DFT-r2SCAN predicts that Ta2BS2 [P-3m1] has an enthalpy of formation of -1.06 eV per atom.
DFT-r2SCAN gives rhombohedral NiMn₂FeO₆ (nickel manganese iron oxide) [R3, No. 146] an enthalpy of formation of -1.70 eV per atom.
DFT-r2SCAN gives tetragonal YRh₂Al₂ intermetallic [P4/nmm, No. 129] an enthalpy of formation of -0.97 eV per atom.
DFT-r2SCAN predicts that monoclinic CuUO₄ (copper uranium oxide) [P2₁/c, No. 14] has an enthalpy of formation of -2.41 eV per atom.
DFT-r2SCAN predicts that rhombohedral Ca₂Ni₇ZnB₂ (calcium nickel zinc boride) [R3̄m, No. 166] has an enthalpy of formation of -0.22 eV per atom.
r²SCAN+U gives La2AgFeO6 [P21/c] an enthalpy of formation of -2.41 eV per atom.
DFT-r2SCAN gives tetragonal ThCo₂Sn₂ intermetallic [P4/nmm, No. 129] an enthalpy of formation of -0.26 eV per atom.
r²SCAN+U predicts that monoclinic FeVMoO₇ (iron vanadium molybdenum oxide) [P2₁/c, No. 14] has an enthalpy of formation of -1.97 eV per atom.
r²SCAN+rVV10 gives Cs2In3As [P6/mmm] an enthalpy of formation of -0.33 eV per atom.
DFT-PBE gives CsIrSe2 [P63/mmc] an enthalpy of formation of -0.58 eV per atom.
DFT-r2SCAN predicts that monoclinic LiScS₂ (lithium scandium sulfide) [Pm, No. 6] has an enthalpy of formation of -1.99 eV per atom.
DFT-r2SCAN predicts that tetragonal Co₃Ni₂Be₄P (cobalt nickel beryllium phosphide) [P4mm, No. 99] has an enthalpy of formation of -0.40 eV per atom.
DFT-r2SCAN predicts that orthorhombic LiBeBO₃ [C222, No. 21] has an enthalpy of formation of -2.58 eV per atom.
DFT-PBE predicts that K3VO4 [I-42m] (no spin) has an enthalpy of formation of -2.14 eV per atom.
r²SCAN+D4 gives TiTe2 [R-3m] an enthalpy of formation of -0.82 eV per atom. As measured, TiTe2 (P-3m1) has a formation enthalpy of -50.9 kcal/mol.
DFT-r2SCAN predicts that monoclinic KNiF₅ (potassium nickel fluoride) [C2/c, No. 15] has an enthalpy of formation of -2.14 eV per atom.
DFT-r2SCAN predicts that FeNiPt [Imm2] has an enthalpy of formation of -0.23 eV per atom.
DFT-PBE gives Ba3MgSi2 [P21/m] an enthalpy of formation of -0.33 eV per atom.
DFT-r2SCAN predicts that Fr5Cu4O9 [Immm] has an enthalpy of formation of -1.01 eV per atom.
DFT-r2SCAN gives Li2CuF6 [P42/mnm] an enthalpy of formation of -2.15 eV per atom.
r²SCAN+rVV10 predicts that trigonal Mg₂MnPI₃ [P3m1, No. 156] has an enthalpy of formation of -1.00 eV per atom.
DFT-r2SCAN predicts that BaY4Sb12 [Im-3] has an enthalpy of formation of -0.51 eV per atom.
DFT-PBE predicts that hexagonal WOs₃ intermetallic [P6₃/mmc, No. 194] has an enthalpy of formation of -0.03 eV per atom.
DFT-PBE gives tetragonal Pd₅HgSe (palladium mercury selenide) [P4/mmm, No. 123] an enthalpy of formation of -0.20 eV per atom.
r²SCAN+rVV10 predicts that tetragonal Y₃Cu₂Ge₂O₄ [I4/mmm, No. 139] has an enthalpy of formation of -2.23 eV per atom.
r²SCAN+rVV10 gives CsGa25Ge23Te24 [R3] an enthalpy of formation of -0.28 eV per atom.
DFT-r2SCAN predicts that orthorhombic KCu₃O₄ (potassium copper oxide) [Cmmm, No. 65] has an enthalpy of formation of -0.90 eV per atom.
r²SCAN+U predicts that monoclinic NiMn₂TcO₆ (nickel manganese technetium oxide) [P2₁/c, No. 14] has an enthalpy of formation of -1.68 eV per atom.
HSE06+D3 gives BiTeI [P63mc] an enthalpy of formation of -0.37 eV per atom. Experiment gives BiTeI (P3m1) a formation enthalpy of -82.58 kJ/mol (298 K, EMF data of Aliev and Babanly 2008).
DFT-r2SCAN predicts that orthorhombic Cs₂MgPb intermetallic [Cmcm, No. 63] has an enthalpy of formation of -0.25 eV per atom.
DFT-r2SCAN predicts that cubic CsBi₂F₇ (cesium bismuth fluoride) [Fm3̄m, No. 225] has an enthalpy of formation of -2.38 eV per atom.
DFT-r2SCAN gives rhombohedral Sn [R3̄m, No. 166] (without spin polarization) an enthalpy of formation of 0.16 eV per atom. As measured, Sn (grey, Fd-3m) has a formation enthalpy of -2.09 kJ/mol, or -0.0217 eV/atom (298 K, relative to white Sn).